Calculations on PbMoF<sub>6</sub> in P312 with PBEsol+SOC yield a maximum local spin moment of 1.666 μ_B and a largest absolute orbital contribution to an atom's magnetic moment of 0.253 μ_B. With HSEsol, we obtain for WCoNi6 in P4/mmm an average DOS within approximately ±0.2 eV of the Fermi level of 0.272 states/eV per atom, a spin polarization near the Fermi level of 33.69 % and a maximum local spin moment of 2.394 μ_B. Calculations on Rb<sub>2</sub>MoWCl<sub>12</sub> in R-3m with MGGAC (remark: doubtful: the average over energy may be far from the value at the Fermi level itself, and can even change the other way) yield an average DOS within approximately ±0.4 eV of the Fermi level of 0.401 states/eV per atom. Calculations on Cu<sub>2</sub>SnP<sub>2</sub> in P-3m1 with DFT-PBEsol yield a theoretical band-gap energy of 0.00 eV. With HSE06+D3, we obtain for C6HCl2N3O6 in C2 a mean distance between the Cl site and its first-shell neighbors of 1.685 Å. With DFT-PBEsol, we obtain for CoMoIrRh in Pmmm a volume of 13.2 A^3/atom. With DFT-HSE06, we obtain for Ag2CaSiS4 in Pmn21 (+1.5% biaxial strain in the (001) plane) a theoretical lowest direct band-gap energy E<sub>dir</sub> of 3.259 eV and a median optical transition energy E<sub>med</sub> of 7.121 eV. With DFT-r2SCAN, we obtain for Co<sub>4</sub>PtNi<sub>4</sub> in I4/mmm a magnetic moment per atom of 1.18 μB per atom. With HISS, we obtain for TaRuCu<sub>3</sub>Pt in Cm (ordered Cm structure with 33% unlike-atom pairs) a theoretical band-gap energy of 0.00 eV. Calculations on InGa<sub>3</sub>PSb<sub>3</sub> in Amm2 with DFT-r2SCAN (remark: doubtful: the gap is so narrow that the bands may be inverted) yield a direction-averaged hole mass m<sub>h</sub> (harmonic mean) of 0.071 mₑ. Calculations on Ni<sub>2</sub>CuZn in Fm-3m with DFT-HSE06 yield an average DOS within approximately ±0.2 eV of the Fermi level of 0.150 states/eV per atom. With vdW-DF-cx, we obtain for Cr<sub>2</sub>TiNbN<sub>4</sub> in Cm (remark: doubtful: the cell's symmetry or starting geometry may have kept it from a lower structure) a maximum local spin moment of 2.141 μ_B. Calculations on C<sub>6</sub>H<sub>3</sub>F<sub>3</sub> in C2/c (under 1.5 GPa) with HSE06+D3(BJ) yield a volume of 9.9 A^3/atom. Measurements on C6H3F3 (C2/c) at ambient pressure find a volume of 11.65 Å³/atom (233 K, diffraction). With DFT-PBEsol, we obtain for Nb<sub>5</sub>MoCo<sub>4</sub> in P4/mmm (biaxially strained by -0.5% in the (001) plane) an average DOS within approximately ±0.2 eV of the Fermi level of 1.139 states/eV per atom, a strain-induced change in total energy of 1.065 meV per atom and an average in-plane stress (σ<sub>xx</sub> + σ<sub>yy</sub>)/2 (tensile > 0) of -1.943 GPa. With DFT-PBEsol, we obtain for Mg<sub>2</sub>NiGaO<sub>6</sub> in R3 (biaxially strained by -1% in the (0001) plane) a volume of 9.5 A^3/atom. With rMS-RPBEl, we obtain for Pt2S2SeTe in P21/m (remark: doubtful: it includes the strain energy of another functional's geometry) a formation energy of -0.27 eV atom⁻¹. With DFT-PBEsol, we obtain for CuHgGe<sub>2</sub>P<sub>3</sub>As in P1 a theoretical band-gap energy of 0.00 eV. With DFT-r2SCAN, we obtain for Ag<sub>5</sub>Pt<sub>5</sub>Sn<sub>2</sub> in Pmmm an average DOS within approximately ±0.4 eV of the Fermi level of 0.435 states/eV per atom. Calculations on Y<sub>2</sub>PdMn<sub>3</sub>Ga<sub>4</sub> in P-4m2 with DFT-PBEsol yield a volume of 17.5 A^3/atom. Calculations on Hf<sub>2</sub>CoAl<sub>4</sub> in Cm (constrained to the Ti<sub>2</sub>CoAl<sub>4</sub> lattice) with MS-PBEl yield an average DOS within approximately ±0.2 eV of the Fermi level of 0.620 states/eV per atom. With HSE06+BSE, we obtain for Sr<sub>2</sub>SeI<sub>2</sub> in P-3m1 a median optical transition energy E<sub>med</sub> of 6.018 eV. With DFT-PBEsol, we obtain for GaB<sub>5</sub>P<sub>6</sub> in P3m1 (biaxially strained by -3% in the (10-10) plane) a volume of 12.1 A^3/atom. With DFT-r2SCAN, we obtain for ordered Ga<sub>0.2</sub>Al<sub>0.8</sub>N in I4/m (uniaxially strained by -4.5% along [100], zero transverse strain) an electron band mass of 0.43 mₑ. Calculations on FeCu<sub>8</sub> in I4/mmm with SevenNet-0 (machine-learned potential) yield a compression modulus of 132 GPa. Calculations on CoNi<sub>3</sub>SiGe in P3m1 with DFT-r2SCAN yield a volume of 11.0 A^3/atom. Calculations on BiInTe3 in R3m with r²SCAN+D3(BJ) yield a volume of 33.1 A^3/atom. With SCAN+rVV10, we obtain for NpCo2 in R-3m (remark: doubtful: it includes the strain energy of another functional's geometry) a formation energy of 0.18 eV atom⁻¹. With GFN1-xTB (tight binding), we obtain for Pd in Im-3m a total-energy difference E − E_P63/mmc of 6.10 meV per atom. Calculations on TaO<sub>2</sub> in I4<sub>1</sub>/a ([110]–[001] shear strain: +4.5%) with DFT-PBEsol (remark: without LO-TO splitting) yield a highest Γ-point phonon frequency of 767 cm^-1. Calculations on Pt<sub>3</sub>O<sub>4</sub> in Pm-3n (uniaxially strained by -1.5% along [001], zero transverse strain) with SG4 yield a strain-induced change in total energy of 3.352 meV per atom and an applied uniaxial stress (σ > 0 for tension) of -5.369 GPa. With MS-B86bl, we obtain for FeCoSe<sub>3</sub> in Cmc2<sub>1</sub> (remark: doubtful: it includes the strain energy of another functional's geometry) a formation energy of -0.24 eV atom⁻¹. With DFT-PBEsol, we obtain for Ni<sub>2</sub>VPO<sub>7</sub> in Cm (120° magnetic spiral) a maximum local spin moment of 1.526 μ_B and an energy relative to the FM-initialized state of -1.596 meV per Ni atom.